With HSE06, we obtain for a bismuth dopant on a selenium site (site 1 of 2) in BeZnSe$_2$ [Pna2$_1$] (1 in 16) a lattice constant a of 6.580 Å, a lattice constant b of 7.753 Å, a lattice constant c of 6.373 Å, a mean distance from the doped site to its 4 nearest neighbours of 2.565 Å and a change in volume per atom of 2.258 %. Calculations on Cr substituting for W in triclinic CuWO4 [P-1] (1 in 4) with r2SCAN (remark: not the ground state) yield a lattice constant a of 4.679 Å, a lattice constant b of 4.834 Å, a lattice constant c of 5.804 Å, a mean distance from the doped site to its 6 nearest neighbours of 1.888 Å and a change in volume per atom of -2.714 %. With r2SCAN, we obtain for a cadmium dopant on a gallium site in Y$_3$NiIn$_2$Ga$_3$ [P31m] (1 in 9) a lattice constant a of 7.153 Å, a lattice constant c of 4.341 Å, a mean distance from the doped site to its 6 nearest neighbours of 2.840 Å and a change in volume per atom of 0.908 %. With HSE06, we obtain for HfGe$_3$O$_8$ [P2/m] a lattice constant a of 4.507 Å, a lattice constant b of 2.960 Å and a lattice constant c of 9.063 Å. Calculations on a lithium dopant on a tantalum site in TaCo$_2$ [Fd$\bar{3}$m] (1 in 8) with PBEsol yield a lattice constant a of 6.617 Å, a mean distance from the doped site to its 16 nearest neighbours of 2.755 Å and a change in volume per atom of -1.209 %. Calculations on ZnV$_2$O$_4$ [P3m1] with r2SCAN yield a lattice constant a of 5.922 Å and a lattice constant c of 14.57 Å. With r2SCAN, we obtain for Th$_2$Ge [I4/mcm] a lattice constant a of 7.429 Å, a lattice constant c of 6.084 Å, a density of 10.62 g/cm³, a mean distance to the nearest neighbour of 3.126 Å and a shortest distance between two atoms of 3.042 Å. In the lab, it shows a = 7.412, c = 6.08 Å (x-ray diffraction). Calculations on a titanium dopant on a tantalum site in Ta$_4$CuGa [P4/mcc] (1 in 16) with r2SCAN yield a lattice constant a of 6.261 Å, a lattice constant c of 4.994 Å, a mean distance from the doped site to its 5 nearest neighbours of 2.673 Å and a change in volume per atom of -0.227 %. With r2SCAN, we obtain for a zirconium dopant on a scandium site (site 2 of 3) in Sc$_3$HfC$_2$Sb$_2$ [P3m1] (1 in 12) a lattice constant a of 3.420 Å, a lattice constant c of 14.05 Å, a mean distance from the doped site to its 3 nearest neighbours of 2.283 Å and a change in volume per atom of -0.091 %. With r2SCAN, we obtain for a tantalum dopant on a niobium site (6-fold site) in NbSeO$_5$ [P1] (1 in 4) a lattice constant a of 5.212 Å, a lattice constant b of 5.718 Å, a lattice constant c of 7.394 Å, a mean distance from the doped site to its 6 nearest neighbours of 1.984 Å and a change in volume per atom of -0.134 %. Calculations on TiNiSi-type LaPdSn with r2SCAN yield a lattice constant a of 7.698 Å, a lattice constant b of 4.778 Å, a lattice constant c of 8.016 Å, a density of 8.202 g/cm³, a mean distance to the nearest neighbour of 2.897 Å and a shortest distance between two atoms of 2.758 Å. Experiment gives LaPdSn (Pnma) a = 7.638, b = 4.735, c = 7.994 Å (single crystal, single-crystal X-ray diffraction, on the paper's own axes). Calculations on Cd$_3$Zn$_4$S$_4$Se$_3$ [R3m] with HSE06 yield a lattice constant a of 4.046 Å and a lattice constant c of 70.03 Å.